Calculated properties

Crystal & Space group & Method & Theoretical band gap [eV] & measured \\
\hline
GaTaSc & P4/nmm & DFT-HSE06 & 0.00 & - \\
argutite (GeO2) & - & DFT-HSE06 & 3.78 & band gap = 4.6 eV (rutile, single crystal, spectroscopic ellipsometry) \\
Ba2MgP2 & Cmc21 & DD-r²SCANH & 1.90 & - \\
BaPdF6 & Fm-3m & PBEsol+DMFT & 3.37 & - \\
CaSr2S3 & P-3m1 & DFT-r2SCAN & 2.86 & - \\
AuPdSrGe2 & F222 & DFT (LDA) & 0.00 & - \\
MnZnS2 & P-4m2 & r²SCAN+rVV10 & 1.97 & - \\
Cs2TeCl4IBr & I4mm & DFT-HSE06 & 2.60 & - \\